Calculated properties

## monoclinic MoTiGeSi3 (space group C2, no. 5), -1.5% equibiaxial strain in (001)
DFT-PBEsol results
longest distance from Ge to its first shell of neighbours: 2.741 Å
strain normal to the (001) plane: 0.861 %

## orthorhombic CSi2 (space group Imm2, no. 44)
DFT-PBEsol results
remark: without LO-TO splitting
highest zone-center phonon frequency: 747 cm-1

## hexagonal MnSb (space group P63/mmc, no. 194), at p = 7.5 GPa
DFT-PBEsol results
net magnetic moment: 1.15 μB/atom
lab value: MnSb (P63/mmc) at ambient pressure: net moment 1.8 μB/atom

## trigonal Cd4SSe2Te (space group P3m1, no. 156), -1.5% equibiaxial strain in (0001)
DFT-PBE results
volume: 29.6 Å³/atom

## CrB2 (space group P63/mmc), at 8 GPa
DFT-PBEsol results
volume: 7.5 Å³/atom
lab value: CrB2 (P6/mmm) at ambient pressure: volume 7.82 Å³/atom (diffraction)

## cubic ZrS2 (space group Fm-3m, no. 225)
revPBE results
remark: doubtful
density of states within about 0.2 eV of the Fermi level: 0.125 states/eV per atom

## rhombohedral LaSb5O12 (space group R-3m, no. 166)
DFT (LDA) results
calculated band gap: 3.00 eV

## Te-I
DFT-PBEsol results
remark: doubtful
shear modulus (Hill average): 25.36 GPa
Young's modulus (Hill average): 62.49 GPa
elastic constant C11: 58.42 GPa
elastic constant C12: 13.59 GPa
elastic constant C13: 35.12 GPa
elastic constant C33: 90.80 GPa
lab value: shear modulus 15.5 GPa (trigonal, polycrystal, 293 K), Young's modulus 41 GPa, C11 33 GPa (single crystal), C12 9 GPa (single crystal, 293 K, ultrasonic), C13 24.5 GPa (single crystal), C33 71.7 GPa (trigonal, single crystal, 298 K)